With MACE-MPA-0 (machine-learned potential), we obtain for LiAgSb2O6 in R32, No. 155 a Voigt–Reuss–Hill shear modulus of 42.78 GPa, a VRH Young's modulus of 116.8 GPa, an elastic stiffness coefficient c11 of 251.5 GPa, an elastic stiffness coefficient c12 of 92.28 GPa, an elastic stiffness coefficient c13 of 97.66 GPa and an elastic stiffness coefficient c33 of 224.8 GPa.
Calculations on Lu2ScCd9 in P-3m1 with PET-MAD-S 1.6 (machine-learned potential) yield a Voigt–Reuss–Hill shear modulus of 23.19 GPa, a VRH Young's modulus of 61.79 GPa, an elastic stiffness coefficient c11 of 102.7 GPa, an elastic stiffness coefficient c12 of 45.09 GPa, an elastic stiffness coefficient c13 of 36.93 GPa and an elastic stiffness coefficient c33 of 109.9 GPa.
With LDA, we obtain for AlGa2Sb3 in P3m1, No. 156 a Voigt–Reuss–Hill shear modulus of 33.71 GPa, a VRH Young's modulus of 84.31 GPa, an elastic stiffness coefficient c11 of 107.0 GPa, an elastic stiffness coefficient c12 of 34.16 GPa and an elastic stiffness coefficient c13 of 27.96 GPa.
Calculations on CaPbPt3O8 in R3m, No. 160 with MACE-MPA-0 (machine-learned potential) yield a Voigt–Reuss–Hill shear modulus of 28.92 GPa, a VRH Young's modulus of 79.58 GPa, an elastic stiffness coefficient c11 of 196.0 GPa, an elastic stiffness coefficient c12 of 112.6 GPa, an elastic stiffness coefficient c13 of 74.38 GPa and an elastic stiffness coefficient c33 of 111.4 GPa.
With PET-OMat-S (machine-learned potential), we obtain for Ga2BAsSb2 in Imm2, No. 44 a Voigt–Reuss–Hill shear modulus of 34.74 GPa, a VRH Young's modulus of 87.42 GPa, an isotropic Poisson ratio (VRH) of 0.258, a Vickers hardness HV from an empirical formula of 5.245 GPa, a speed of sound (longitudinal, polycrystalline) of 4.418 km/s and a shear sound speed (polycrystalline) of 2.522 km/s.
Calculations on zinc-blende cadmium selenide in F-43m, No. 216 with r²SCAN yield a Voigt–Reuss–Hill shear modulus of 15.10 GPa, a VRH Young's modulus of 41.26 GPa, an elastic stiffness coefficient c11 of 62.78 GPa, an elastic stiffness coefficient c12 of 45.96 GPa and an elastic stiffness coefficient c44 of 22.32 GPa. As measured, CdSe (F-43m) has a Young's modulus of 53 GPa (film, on GaSb (211)B substrate, nanoindentation). As measured, CdSe (P63mc) has a shear modulus of 15.3 GPa.
Calculations on In3GaAl2N6 in Cm, No. 8 with MACE-MPA-0 (machine-learned potential) yield a Voigt–Reuss–Hill shear modulus of 68.42 GPa, a VRH Young's modulus of 175.5 GPa, an isotropic Poisson ratio (VRH) of 0.283, a Vickers hardness HV from an empirical formula of 10.33 GPa, a speed of sound (longitudinal, polycrystalline) of 6.278 km/s and a shear sound speed (polycrystalline) of 3.455 km/s.
With MACE-MPA-0 (machine-learned potential), we obtain for BaTi2SnO6 in Fm-3m, No. 225 a Voigt–Reuss–Hill shear modulus of 94.63 GPa, a VRH Young's modulus of 240.7 GPa, an elastic stiffness coefficient c11 of 287.9 GPa, an elastic stiffness coefficient c12 of 119.4 GPa and an elastic stiffness coefficient c44 of 102.3 GPa.
With PBEsol, we obtain for β-mercury sulfide a Voigt–Reuss–Hill shear modulus of 15.89 GPa, a VRH Young's modulus of 43.81 GPa, a total energy with respect to the P63mc structure (form 1) of -2.03 meV atom⁻¹, an isotropic Poisson ratio (VRH) of 0.379, a speed of sound (longitudinal, polycrystalline) of 3.279 km/s and a shear sound speed (polycrystalline) of 1.449 km/s. Experimentally, HgS (cinnabar, P3121) has a longitudinal speed of sound of 2.4 km/s and a transverse speed of sound of 1.27 km/s.
Calculations on YAlN2 in P-4m2, No. 115 with MACE-MPA-0+D3(BJ) (machine-learned potential) yield a Voigt–Reuss–Hill shear modulus of 25.74 GPa, a VRH Young's modulus of 72.55 GPa, an elastic stiffness coefficient c11 of 236.4 GPa, an elastic stiffness coefficient c12 of 94.10 GPa, an elastic stiffness coefficient c13 of 129.7 GPa and an elastic stiffness coefficient c33 of 123.5 GPa.
With PET-OMat-S (machine-learned potential), we obtain for Ga4AsSb3 in P-43m, No. 215 a Voigt–Reuss–Hill shear modulus of 29.91 GPa, a VRH Young's modulus of 74.08 GPa, an elastic stiffness coefficient c11 of 74.93 GPa, an elastic stiffness coefficient c12 of 33.34 GPa and an elastic stiffness coefficient c44 of 38.16 GPa.
Calculations on wurtzite InN in P63mc with GFN1-xTB (tight binding) yield a Voigt–Reuss–Hill shear modulus of 28.55 GPa, a VRH Young's modulus of 76.21 GPa, an elastic stiffness coefficient c11 of 118.8 GPa, an elastic stiffness coefficient c12 of 56.96 GPa, an elastic stiffness coefficient c13 of 52.31 GPa and an elastic stiffness coefficient c33 of 130.8 GPa. When InN (P63mc) is measured, the C12 is 104 GPa (wurtzite, 300 K). When InN (P63mc) is measured, the C11 is 225 GPa (film, grazing-incidence inelastic x-ray scattering), the C13 is 108 GPa (film, grazing-incidence inelastic x-ray scattering) and the C33 is 265 GPa (film, grazing-incidence inelastic x-ray scattering).
With MACE-MPA-0 (machine-learned potential), we obtain for CuTaRuCo5 in Pmm2, No. 25 a Voigt–Reuss–Hill shear modulus of 86.48 GPa, a VRH Young's modulus of 226.2 GPa, an isotropic Poisson ratio (VRH) of 0.308, a speed of sound (longitudinal, polycrystalline) of 5.351 km/s, a shear sound speed (polycrystalline) of 2.818 km/s and a Debye temperature from elastic wave velocities of 407.5 K.
Calculations on CrMoO6 in P4/mmm, No. 123 with PET-OMAD-S (machine-learned potential) yield a Voigt–Reuss–Hill shear modulus of 115.9 GPa, a VRH Young's modulus of 293.7 GPa, an elastic stiffness coefficient c11 of 526.9 GPa, an elastic stiffness coefficient c12 of 48.94 GPa, an elastic stiffness coefficient c13 of 50.35 GPa and an elastic stiffness coefficient c33 of 541.3 GPa.
With PET-MAD-S 1.6 (machine-learned potential), we obtain for W2Mo2Ge3Si5 in Pm, No. 6 a Voigt–Reuss–Hill shear modulus of 159.2 GPa, a VRH Young's modulus of 371.4 GPa, an isotropic Poisson ratio (VRH) of 0.166, a speed of sound (longitudinal, polycrystalline) of 6.608 km/s, a shear sound speed (polycrystalline) of 4.181 km/s and a Debye temperature from elastic wave velocities of 568.9 K.
With SevenNet-l3i5 (machine-learned potential), we obtain for Ba2TiPbO6 in Amm2, No. 38 a Voigt–Reuss–Hill shear modulus of 57.53 GPa, a VRH Young's modulus of 142.3 GPa, an isotropic Poisson ratio (VRH) of 0.237, a speed of sound (longitudinal, polycrystalline) of 4.952 km/s, a shear sound speed (polycrystalline) of 2.907 km/s and a Debye temperature from elastic wave velocities of 386.8 K.